Crystal & Symmetry & System & Functional & Remark & Result & observed \\
\hline
TiHf$_2$CN$_2$ & I4mm & - & DFT (PBEsol) & - & lowest zone-center optical phonon frequency (negative if imaginary) 134.8 1/cm & - \\
Cr-Mn-Ni compound CrMn$_2$Ni & P4/mmm & +1.5% axial strain in the [100] direction & DFT (r2SCAN) & doubtful & calculated band gap 0.00 eV & - \\
Mo & Im-3m & +0.5% uniaxial strain along [110] & HLE17 & - & electronic density of states near the Fermi level (within about 0.2 eV) 0.741 states/eV per atom; average band velocity magnitude at E$_F$ 7.613 10⁵ m/s & - \\
Na4AuBr2Cl & P2/m & - & SevenNet-l3i5 (machine-learned potential) & - & atomic volume 26.6 Å³ per atom & - \\
TeAsBr & P3m1 & - & r2SCAN+D3(BJ) & without LO-TO splitting & maximum zone-center phonon frequency (no LO-TO splitting) 237 1/cm & - \\
zinc molybdenum oxide Zn$_2$MoO$_5$ & C2 & at a pressure of 6 GPa & DD-PBE0 & - & calculated lowest direct bandgap 3.768 eV & - \\
GeBi$_4$STe$_6$ & P$\bar{3}$m1 & - & DFT (LDA) & doubtful: it includes the strain energy of another functional's geometry & E$_f$ -0.22 eV atom⁻¹ & - \\
Pt2Ag5 & C2/m & - & EAM (force field) & - & G$_H$ 41.55 GPa; Hill-averaged Young's modulus 112.7 GPa; Voigt-Reuss-Hill Poisson ratio ν$_{VRH}$ 0.356; longitudinal acoustic velocity (polycrystalline average) 3.658 km/s; transverse acoustic velocity v$_T$ in polycrystalline form 1.731 km/s; Debye temperature Θ$_D$ from the average sound velocity 230.6 K & - \\
chalcopyrite zinc tin arsenide & - & biaxially strained by -0.5% in the (001) plane & DFT (PBEsol) & - & atomic volume 24.9 Å³ per atom & unstrained ZnSnAs2 (I-42d): volume = 25.04 Å³/atom (diffraction) \\
chalcopyrite CuAlSe2 & I-42d & +0.75% uniaxial strain along [110] & hybrid DFT (HSE06) & without LO-TO splitting & maximum zone-center phonon frequency (no LO-TO splitting) 368 1/cm & - \\
Ni-Ag-Cu compound NiAg$_2$Cu$_3$ & P2/m & - & EAM (force field) & - & compression modulus 120 GPa & - \\
Si3Ge3N8 & R-3m & - & DFT (r2SCAN) & - & CBM effective mass 0.33 mₑ & - \\
CdSnSiO$_5$ & C2/c & at a pressure of 4 GPa & hybrid DFT (HSE06) & - & calculated band gap 4.37 eV & - \\
Sn2Si8GeC & Cm & - & DFT (PBEsol) & - & E$_f$ 0.18 eV atom⁻¹ & - \\
Ni2GaZn & P63/mmc & - & DFT (PBEsol) & - & c$_{33}$ 266.9 GPa; c$_{44}$ 35.19 GPa; Voigt-Reuss-Hill Poisson ratio ν$_{VRH}$ 0.334; longitudinal acoustic velocity (polycrystalline average) 5.189 km/s; transverse acoustic velocity v$_T$ in polycrystalline form 2.593 km/s; Debye temperature Θ$_D$ from the average sound velocity 372.4 K & - \\
LuScCF2 & C2/m & - & rVV10 & - & compression modulus 61 GPa & - \\